Simulation summary

Task: estimate the AM05 result for MnB2 (space group P6/mmm) (-2.4% (11-20) biaxial strain) (remark: not the ground state).
Answer: magnetic moment 0.6 μB/atom
In the lab, unstrained MnB2 (AlB2 type, P6/mmm) shows a saturation moment per atom of 0.0833 μB (bulk magnetic measurements).

Q: What does LDA give for FeCoPtNi (space group Pmmm)?
A: The magnetic moment is 1.4 μB/atom.
Experimentally, Fe0.25Co0.25Ni0.25Pt0.25 (alloy, Fm-3m) has a saturation moment per atom of 1.464 μB (magnetization isotherm at 50 K).